Crystal	Symmetry	System	measured	Method	Result
rhombohedral zirconium titanium nitride (ZrTiN2)	#166	+2% (0001) biaxial strain	-	LDA	lattice constant a 3.150 Å; lattice constant c 14.83 Å; density 6.534 g/cm³; mean distance to the nearest neighbour 2.178 Å; shortest distance from Ti to its first shell of neighbours 2.156 Å; longest distance from Ti to its first shell of neighbours 2.156 Å
rhombohedral indium gallium sulfide (InGaS3)	#161	-1.5% (0001) biaxial strain	-	r²SCAN	lattice constant a 6.290 Å; lattice constant c 17.35 Å; density 4.705 g/cm³; mean distance to the nearest neighbour 2.400 Å; shortest distance from Ga to its first shell of neighbours 2.366 Å; longest distance from Ga to its first shell of neighbours 2.611 Å
Sc3V3Tl2C2	P-4m2	-	-	GGA-PBE	lattice constant a 4.345 Å; lattice constant c 8.572 Å; density 7.393 g/cm³; mean distance to the nearest neighbour 2.308 Å
CuBr	Pa-3	-	CuBr (γ, F-43m): density 5.26 g/cm³ (X-ray density)	GGA-PBEsol	lattice constant a 6.775 Å; density 6.127 g/cm³; mean distance to the nearest neighbour 2.430 Å; shortest distance from Br to its first shell of neighbours 2.430 Å; longest distance from Br to its first shell of neighbours 2.609 Å
hexagonal intermetallic DyNi3Ga2	#189	-	-	GGA-PBE	lattice constant a 8.766 Å; lattice constant c 4.073 Å
NbSeTe	P3m1	+2.25% biaxial strain in the (0001) plane	-	PBE+D3(BJ)	lattice constant a 3.592 Å; lattice constant c 25.20 Å; density 7.064 g/cm³; mean distance to the nearest neighbour 2.685 Å; shortest distance from Nb to its first shell of neighbours 2.603 Å; longest distance from Nb to its first shell of neighbours 2.806 Å
NaCdCrF6	P-31c	-	-	PBE+U	lattice constant a 5.520 Å; lattice constant c 9.398 Å
Gd2Fe17C	C2/m	-	-	PBE+U	lattice constant a 9.610 Å; lattice constant b 8.621 Å; lattice constant c 6.432 Å; β of the conventional cell 98.50 °
hexagonal La4P2O3	#187	-	-	GGA-PBEsol	lattice constant a 7.499 Å; lattice constant c 3.929 Å; density 5.775 g/cm³; mean distance to the nearest neighbour 2.542 Å
orthorhombic tantalum(V) oxide	#55	-	Ta2O5 (L (β), orthorhombic, P21212): density 8.31 g/cm³ (11-fold superstructure cell, X-ray density)	LDA	lattice constant a 5.638 Å; lattice constant b 11.71 Å; lattice constant c 3.533 Å; density 6.291 g/cm³; mean distance to the nearest neighbour 1.857 Å; shortest distance from Ta to its first shell of neighbours 1.816 Å
magnesium tin oxide (MgSn5O6)	-	2D sheet	-	GGA-PBEsol	lattice constant a 3.711 Å; lattice constant b 11.67 Å; mean distance to the nearest neighbour 2.133 Å; height between the outermost atoms 2.513 Å
tetragonal intermetallic KZn2Al2	#139	-	-	LDA	lattice constant a 4.348 Å; lattice constant c 10.90 Å; density 3.606 g/cm³; mean distance to the nearest neighbour 2.729 Å
HgZnSe2	P3m1	-	-	GGA-PBE	lattice constant a 4.220 Å; lattice constant c 6.999 Å; density 6.522 g/cm³; mean distance to the nearest neighbour 2.544 Å
γ-Ge3N4	Fd-3m	+2% biaxial strain in the (111) plane	unstrained Ge3N4 (γ, spinel, Fd-3m): a = 8.213 Å, density 6.57 g/cm³	LDA	lattice constant a 8.274 Å; density 6.427 g/cm³; mean distance to the nearest neighbour 1.934 Å; shortest distance from Ge to its first shell of neighbours 1.889 Å; longest distance from Ge to its first shell of neighbours 2.005 Å; strain normal to the (111) plane -0.684 %
tetragonal GeBiInTe4	#119	-	-	GGA-PBEsol	lattice constant a 6.049 Å; lattice constant c 11.74 Å; density 7.008 g/cm³; mean distance to the nearest neighbour 2.966 Å
Pt3IrAl4	R3	+2% uniaxial strain along [0001]	-	GGA-PBEsol	lattice constant a 6.837 Å; lattice constant c 8.544 Å; density 12.75 g/cm³; mean distance to the nearest neighbour 2.573 Å; shortest distance from Pt to its first shell of neighbours 2.572 Å; longest distance from Pt to its first shell of neighbours 3.054 Å
FeMnPdNi	Pmmm	-	-	GGA-PBE	lattice constant a 3.645 Å; lattice constant b 3.787 Å; lattice constant c 3.807 Å; density 8.718 g/cm³; mean distance to the nearest neighbour 2.628 Å; shortest distance from Mn to its first shell of neighbours 2.628 Å
cubic caesium hexafluorosilicate	#225	-1% uniaxial strain parallel to [111]	unstrained Cs2SiF6 (K2PtCl6 type (J1_1), Fm-3m): a = 8.89 Å	GGA-PBEsol	lattice constant a 8.842 Å; density 3.920 g/cm³; mean distance to the nearest neighbour 2.028 Å; shortest distance from F to its first shell of neighbours 1.708 Å; longest distance from F to its first shell of neighbours 1.708 Å; mean transverse strain 0.338 %
cubic Laves phase HfV2	-	-	a = 7.4 Å (C15 Laves, 298 K), density 9.3 g/cm³ (Laves C15)	GGA-PBEsol	lattice constant a 7.215 Å; density 9.916 g/cm³; mean distance to the nearest neighbour 2.698 Å
face-centered cubic palladium	-	at 20 gigapascals	Pd (Fm-3m) at ambient pressure: density 12 g/cm³ (near STP); Pd (fcc, Fm-3m) at ambient pressure: a = 3.89 Å	GGA-PBE	lattice constant a 3.822 Å; density 12.66 g/cm³; mean distance to the nearest neighbour 2.703 Å; shortest distance from Pd to its first shell of neighbours 2.703 Å; longest distance from Pd to its first shell of neighbours 2.703 Å; change in volume -8.757 %
trigonal InGaSSe	#156	-	-	PBE+D3(BJ)	lattice constant a 3.813 Å; lattice constant c 16.11 Å; density 4.838 g/cm³; mean distance to the nearest neighbour 2.503 Å; shortest distance from Se to its first shell of neighbours 2.486 Å; longest distance from Se to its first shell of neighbours 2.612 Å
PbMgSSe	P4/mmm	-	-	r²SCAN	lattice constant a 4.059 Å; lattice constant c 5.864 Å; density 5.887 g/cm³; mean distance to the nearest neighbour 2.870 Å
GeSb2Se2Te2	R-3m	+1.5% biaxial strain in the (0001) plane	-	r²SCAN	lattice constant a 4.216 Å; lattice constant c 37.77 Å; density 6.248 g/cm³; mean distance to the nearest neighbour 2.924 Å; shortest distance from Ge to its first shell of neighbours 2.837 Å; longest distance from Ge to its first shell of neighbours 2.837 Å
orthorhombic intermetallic MnCoPtNi	#25	-0.5% (100) biaxial strain	-	GGA-PBEsol	lattice constant a 2.650 Å; lattice constant b 3.562 Å; lattice constant c 5.160 Å; density 12.53 g/cm³; mean distance to the nearest neighbour 2.464 Å; shortest distance from Ni to its first shell of neighbours 2.508 Å
tetragonal hafnium titanium sulfide (HfTiS4)	#115	at 16 gigapascals	-	GGA-PBE	lattice constant a 4.147 Å; lattice constant c 5.969 Å; density 5.736 g/cm³; mean distance to the nearest neighbour 2.418 Å; shortest distance from Hf to its first shell of neighbours 2.452 Å; longest distance from Hf to its first shell of neighbours 2.452 Å
tetragonal Na3AsSe4	#114	+1.5% (001) biaxial strain	-	GGA-PBEsol	lattice constant a 7.386 Å; lattice constant c 7.223 Å; density 3.876 g/cm³; mean distance to the nearest neighbour 2.590 Å; shortest distance from Na to its first shell of neighbours 2.973 Å; longest distance from Na to its first shell of neighbours 3.719 Å
PbSiSe3	R3m	+0.8% biaxial strain in the (0001) plane	-	rev-vdW-DF2	lattice constant a 3.692 Å; lattice constant c 31.92 Å; density 6.240 g/cm³; mean distance to the nearest neighbour 2.640 Å; shortest distance from Se to its first shell of neighbours 2.545 Å; longest distance from Se to its first shell of neighbours 2.772 Å
hexagonal AlBNP	#187	-	-	r²SCAN+D3(BJ)	lattice constant a 3.150 Å; lattice constant c 7.262 Å; density 2.202 g/cm³; mean distance to the nearest neighbour 1.819 Å
KSrCO3F	P-6m2	+1% biaxial strain in the (0001) plane	unstrained KSrCO3F (P-6m2): a = 5.26, c = 4.696 Å (293 K, diffraction)	GGA-PBE	lattice constant a 5.380 Å; lattice constant c 4.749 Å; density 2.869 g/cm³; mean distance to the nearest neighbour 1.849 Å; shortest distance from Sr to its first shell of neighbours 2.374 Å; longest distance from Sr to its first shell of neighbours 2.702 Å
rhombohedral MgHgSeTe	#160	-4.5% uniaxial strain parallel to [1-100]	-	GGA-PBEsol	lattice constant a 4.316 Å; lattice constant c 21.65 Å; density 5.961 g/cm³; mean distance to the nearest neighbour 2.655 Å; shortest distance from Mg to its first shell of neighbours 2.596 Å; longest distance from Mg to its first shell of neighbours 2.810 Å
tetragonal strontium lead titanium oxide (SrPbTi2O6)	#107	-	-	GGA-PBEsol	lattice constant a 5.504 Å; lattice constant c 7.984 Å; density 6.681 g/cm³; mean distance to the nearest neighbour 2.032 Å; shortest distance from Ti to its first shell of neighbours 1.822 Å
rhombohedral germanium monotelluride	-	-	a = 4.19, c = 10.6 Å (rhombohedrally distorted NaCl type), density 6.29 g/cm³ (rhombohedral, low-temperature, x-ray density)	GGA-PBEsol	lattice constant a 4.163 Å; lattice constant c 10.48 Å; density 6.338 g/cm³; mean distance to the nearest neighbour 2.829 Å; shortest distance from Ge to its first shell of neighbours 2.829 Å; longest distance from Ge to its first shell of neighbours 3.129 Å